First-principles data

With r²SCAN, we obtain for intermetallic ScIrGa (P-62m, hexagonal) a scandium 3d occupation number per atom of 1.8, a normalized first moment of the occupied Sc 3d projected density of states about E_F of -2.58 eV, an iridium 5d occupation number per atom of 8.1, a normalized first moment of the occupied Ir 5d projected density of states about E_F of -2.83 eV, a gallium 4s occupation number per atom of 1.2 and a normalized first moment of the occupied Ga 4s projected density of states about E_F of -6.98 eV. With r2SCAN with spin–orbit coupling, we obtain for RbNbH2Cl8 (P-1) a SOC-induced valence-band spin splitting of 0.00 meV, a valence-band spin-splitting constant of 0.00 eV Å, a spin splitting of the conduction band of 0.00 meV and a k-linear conduction-band spin-splitting coefficient of 0.00 eV Å. Calculations on CaY2CBi (P4/mmm) with r²SCAN yield a compression modulus of 69 GPa. Calculations on FeO8Se2Tl (R-3, rhombohedral) with r2SCAN+U shifted to the HSE06 gap yield an ordinary-ray index of refraction at a wavelength of 589 nm of 1.95 and a refractive index along the c axis at 589 nm of 1.94. With r²SCAN, we obtain for intermetallic PdAg4Au7 (P-1, triclinic) a C24 of 0.5 GPa, a C25 of 11.7 GPa, a C26 of -0.2 GPa, a C34 of -1.7 GPa, a C35 of -1.2 GPa and a C36 of -0.6 GPa. With r²SCAN, we obtain for intermetallic Mg4AuIn3 (P4/mmm, tetragonal) a mean atoms-in-molecules (AIM) basin volume for Mg of 7.4 Å3, a mean atoms-in-molecules (AIM) basin volume for Au of 32.9 Å3 and a mean atoms-in-molecules (AIM) basin volume for In of 36.5 Å3. With r²SCAN, we obtain for Y2Zn2Ga (Cmmm) a mean Bader charge on yttrium atoms of 1.52 e, a mean Bader charge on zinc atoms of -0.88 e and a mean Bader charge on gallium atoms of -1.28 e. With r²SCAN, we obtain for As3CaRh6Si (P-6m2, hexagonal) a C11 of 311 GPa, a C12 of 125 GPa, a C13 of 149 GPa, a C33 of 267 GPa and a C44 of 73.2 GPa. Calculations on calcium lanthanum yttrium selenide (CaLa3Y3Se8) (R-3m, rhombohedral) with r2SCAN+rVV10 yield a lanthanum 5d occupation number per atom of 2.1, a lanthanum 4f occupation number per atom of 0.2, a normalized first moment of the occupied La 4f projected density of states about E_F of -2.69 eV, an yttrium 4d occupation number per atom of 2.0, a selenium 4p occupation number per atom of 4.7 and a normalized first moment of the occupied Se 4p projected density of states about E_F of -4.24 eV. With r²SCAN, we obtain for intermetallic La4CoInBi (Cmcm, orthorhombic) a mean Bader charge on lanthanum atoms of 1.21 e, a mean Bader charge on cobalt atoms of -1.33 e, a mean Bader charge on indium atoms of -1.77 e and a mean Bader charge on bismuth atoms of -1.73 e. Calculations on O6PtSr2Te (C2/m, monoclinic) with r²SCAN yield a B/G of 2.66, a longitudinal wave speed c_L of 5.19 km/s, a transverse wave speed c_T of 2.60 km/s, a mean sound velocity v_m of 2.92 km/s, a Θ_D of 361 K and a glass limit of κ_lat of 1.0 W m-1 K-1. With r2SCAN+rVV10, we obtain for calcium technetium chloride (CaTcCl6) (C2/m, monoclinic) a ΔE to next VB (same spin) of 0.01 eV. With r²SCAN, we obtain for intermetallic Sr2Pt3InAl4 (P-4m2, tetragonal) an Im ε_inter at ħω = 3 eV of 5.8 and an Im ε_inter at ħω = 5 eV of 6.3. With GW (G₀W₀@r2SCAN), we obtain for MgS (R3m) a calculated E_gap of 5.56 eV. With r²SCAN, we obtain for intermetallic Fe5Ga (Cmmm, orthorhombic) a log-log slope of magnetic moment versus volume of 0.62 and a bulk modulus of elasticity of 158 GPa. Calculations on CBBF (R32, rhombohedral) with HSE yield a calculated smallest direct gap of 7.84 eV and a calculated SOC-corrected band gap of 7.82 eV. In the lab, CsBe2(BO3)F2 (R32) shows an optical gap of 8.23 eV (UV absorption edge). Calculations on cesium silver iridium chloride (CsAg2IrCl8) (P-1, triclinic) with r2SCAN+rVV10 yield a cesium 5p occupation number per atom of 6.0, a normalized first moment of the occupied Cs 5p projected density of states about E_F of -6.88 eV, a silver 4d occupation number per atom of 9.7, a normalized first moment of the occupied Ag 4d projected density of states about E_F of -2.97 eV, an iridium 5d occupation number per atom of 7.2 and a normalized first moment of the occupied Ir 5d projected density of states about E_F of -2.94 eV. Calculations on KAg2TaSe4 (Ama2) with r2SCAN+rVV10 yield a mean Bader charge on potassium atoms of 0.88 e, a mean Bader charge on silver atoms of 0.23 e, a mean Bader charge on tantalum atoms of 1.75 e and a mean Bader charge on selenium atoms of -0.77 e. Calculations on intermetallic YRhGa4Al (P4/mmm, tetragonal) with r²SCAN yield an ε′(633 nm) of 0.17 and an imaginary part of the dielectric constant at a wavelength of 633 nm of 22. With r2SCAN+rVV10 shifted to the HSE06 gap, we obtain for lithium copper indium telluride (LiCuIn2Te4) (I-4, tetragonal) a calculated absorption edge offset above E_g of 0.03 eV, a direct absorption onset at α = 10 μm⁻¹ of 2.33 eV, an α_dir(589 nm) of 5.8 per μm and a limiting efficiency of a 0.5-micrometre-thick solar cell based on the direct absorption spectrum of 29.3 %. With r²SCAN, we obtain for scandium molybdenum boride (ScMoB4) (P6/mmm, hexagonal) a ΔH_f of -0.70 eV/atom. Calculations on FGe6Sr10 (I-42m, tetragonal) with r²SCAN yield a saturation magnetic polarisation J_s of 0.016 T and a spin polarization P at the Fermi energy of -39 %. Calculations on Ba3Pd2Ge4 (C2/m) with r²SCAN yield a volume of 27.2 Å³ per atom. With r²SCAN, we obtain for magnesium copper germanide (Mg2Cu3Ge2) (C2/m, monoclinic) a volume-normalised absorption cross-section of a small spherical particle in water over 400–700 nm of 14 μm²/μm³ and a volume-normalised absorption cross-section of a small spherical particle in water over 700–1350 nm of 4.7 μm²/μm³. Calculations on intermetallic ScZrIrZn (F-43m, cubic) with r²SCAN yield a volume-normalised absorption cross-section of a small spherical particle in water over 400–700 nm of 16 μm²/μm³ and a volume-normalised absorption cross-section of a small spherical particle in water over 700–1350 nm of 5.4 μm²/μm³. Calculations on Mg3Au (P63cm) with r²SCAN yield a ΔH_f of -0.43 eV/atom. Calculations on Ac2AgIrO8 (P-1) with r²SCAN yield a silver 4d occupation number per atom of 9.1, a normalized first moment of the occupied Ag 4d projected density of states about E_F of -4.69 eV, an actinium 6d occupation number per atom of 1.0, a normalized first moment of the occupied Ac 6d projected density of states about E_F of -3.25 eV, an actinium 5f occupation number per atom of 0.4 and a normalized first moment of the occupied Ac 5f projected density of states about E_F of -2.72 eV. Calculations on lithium praseodymium cobalt hydride (Li2PrCoH8) (P-3m1, trigonal) with r²SCAN yield a hole effective mass m_h* in the (001) plane of 0.23 m_0 and a c-axis hole mass m_h,c of 3.9 m_0. With r²SCAN, we obtain for intermetallic ScZrNi (Pnma, orthorhombic) a Sc-site V_zz of -1.43 ×10²¹ V/m², an asymmetry parameter η of the Sc EFG tensor of 0.16, an unsigned quadrupole coupling constant (QCC) of Sc of 7.62 MHz, a maximum scandium nuclear quadrupole resonance (NQR) frequency of 1.63 MHz, a Zr-site V_zz of 4.89 ×10²¹ V/m² and an asymmetry parameter η of the Zr EFG tensor of 0.38. Calculations on Zr6FeRu5 (Immm) with r²SCAN yield a C11 of 282 GPa, a C12 of 106 GPa, a C13 of 156 GPa, a C22 of 343 GPa, a C23 of 104 GPa and a C33 of 282 GPa. With r²SCAN, we obtain for As2GaO7Rb (P-1, triclinic) a mean atoms-in-molecules (AIM) basin volume for Rb of 25.9 Å3, a mean atoms-in-molecules (AIM) basin volume for Ga of 6.8 Å3, a mean atoms-in-molecules (AIM) basin volume for As of 7.8 Å3 and a mean atoms-in-molecules (AIM) basin volume for O of 15.6 Å3. Calculations on Mg4RhPd3 (R-3m) with r²SCAN yield an unscreened intraband plasma energy of 5.35 eV, a position of the lowest plasmon resonance of 15.14 eV, a localized surface plasmon resonance quality factor −ε_1/ε_2 at 633 nm of 0.54, a percentage of solar radiation absorbed by an opaque slab of 33 %, a daylight transmittance of a 10 nm film of 31 % and a spectral width of the indefinite-permittivity range of 0.00 eV.